DFT results

rev-vdW-DF2 gives Al₆AgNi₃Pt₂ [Amm2, No. 38] an electronic density of states near the Fermi level (within about 0.4 eV) of 0.332 states/eV per atom. r2SCAN meta-GGA predicts that Ga₇N₂P₅ [I4̄m2, No. 119] (+1.5% uniaxial strain along [001]) has a hole eff. mass (directional harmonic avg.) of 0.217 mₑ, an E_strained − E_unstrained of 1.423 meV per atom and a uniaxial stress (tension positive) of 1.759 GPa. DFT (PBEsol) gives NiNb₇ [R3̄m, No. 166] an electronic density of states near the Fermi level (within about 0.4 eV) of 0.972 states/eV per atom. r2SCAN meta-GGA gives CuAu-type IrNb (-1.6% biaxial strain in the (100) plane) an electronic density of states near the Fermi level (within about 0.2 eV) of 0.759 states/eV per atom, an average electron speed at the Fermi level of 6.465 10⁵ m/s and a half-trace of the in-plane stress tensor (compression negative) of -8.807 GPa. r2SCAN meta-GGA predicts that Ni₂MnZr₂ [Immm, No. 71] has a magnetic moment of 0.6 μ_B/atom. rVV10 predicts that C4H10N2S4 [P21/c] (at 8 GPa) (remark: doubtful: the k-mesh, or the interpolation on it, may be too coarse) has an average volume per atom of 9 Å3/atom. DFT (PBEsol) gives Fe3Al2Si [P-3m1] an electronic density of states near the Fermi level (within about 0.2 eV) of 0.909 states/eV per atom, a spin polarization near the Fermi level of -34.51 %, a GH of 130.1 GPa, a Young's modulus (Voigt–Reuss–Hill average) of 324.8 GPa, a stiffness matrix element C11 of 407.9 GPa and a stiffness matrix element C12 of 134.3 GPa. PET-OMat-S (machine-learned potential) gives CdCs₂Si [Cmcm, No. 63] a bulk modulus K of 11 GPa. HSE06 hybrid DFT predicts that AlGa₂F₆ [C2/m, No. 12] has a theoretical bandgap of 0.0 eV. HSE06 hybrid DFT predicts that AgCr₆Se₈ [R3̄, No. 148] has an electronic density of states near the Fermi level (within about 0.4 eV) of 0.301 states/eV per atom. HSE06 hybrid DFT gives Y2C3N6 [C2/m] (-1.2% biaxial strain in the (001) plane) a theoretical smallest valence-to-conduction band gap at the same k-point of 3.765 eV. r2SCAN meta-GGA predicts that Ir₂RuNb [P4/mmm, No. 123] has a bulk modulus K of 324 GPa. GLLB-SC predicts that HfInNaF₆ [P312, No. 149] (+1% biaxial strain in the (10-10) plane) (remark: doubtful) has an electron effective mass m* of 1.24 mₑ. DFT (PBEsol) gives magnesium tantalate [C2/m, No. 12] (on the lattice of MgV2O6) an onset of the high-absorption region (α ≥ 10/μm) of 4.798 eV, a R(589 nm) of 12.90 %, an index of refraction n for 589 nm light of 2.121, an Im(ñ) at 589 nm of 0.000, an index of refraction n for 193 nm light of 2.451 and an Im(ñ) at 193 nm of 1.118. Measurements on unstrained MgTa2O6 (P42/mnm) find a refractive index of 2.07 (in the basal plane, direct focusing in a polarizing microscope). DFT (PBEsol) gives Cd₅ZrSc₄ [P4/mmm, No. 123] (on the lattice of Sc4ZrZn5) an electronic density of states near the Fermi level (within about 0.2 eV) of 1.117 states/eV per atom. DFT (PBEsol) predicts that silicon ditelluride [I4/mcm, No. 140] (at 1.5 GPa) has an average volume per atom of 24 Å3/atom. DFT (PBEsol) gives Pd3Pb4 [C2/m] a ΔEf of -0.2 eV atom⁻¹. PBEsol+D3(BJ) predicts that AlAg₂NaF₆ [Fm3̄m, No. 225] (at 6 GPa) (remark: doubtful) has a hole eff. mass (directional harmonic avg.) of 3.150 mₑ. DFT (PBEsol) predicts that Sn₅Mg₂S₅Se₂ [R3m, No. 160] has an average volume per atom of 23 Å3/atom. HSE06 hybrid DFT gives Cs2Na2HfSe4 [C222] a ΔEf of -1.4 eV atom⁻¹. B1WC predicts that ScTeCl [Pmmn, No. 59] has a theoretical bandgap of 1.3 eV. HSE06 hybrid DFT gives a sheet of Sn₃TiSe₈ (+1.5% uniaxial strain in its plane, at right angles to a shortest lattice vector) a lattice parameter a of 3.747 Å, a unit-cell parameter b of 13.32 Å, a mean NN distance of 2.647 Å, an out-of-plane distance between the outermost atoms of 3.147 Å, a shortest center-to-vertex distance in the Ti coordination polyhedron of 2.584 Å and a longest Ti–neighbour distance in the first coordination sphere of 2.619 Å. PET-OMat-S (machine-learned potential) gives FeV₂ [P3̄m1, No. 164] a stiffness matrix element C44 of 106.4 GPa, a Poisson's ratio (Voigt–Reuss–Hill average) of 0.311, a polycrystalline longitudinal sound velocity of 6.587 km s⁻¹, a transverse acoustic velocity vT in polycrystalline form of 3.453 km s⁻¹ and a ΘD (elastic) of 500.0 K. MS-PBEl predicts that Al₄BN₄As [R3m, No. 160] (at 1 GPa) has an electronic density of states near the Fermi level (within about 0.2 eV) of 0.084 states/eV per atom.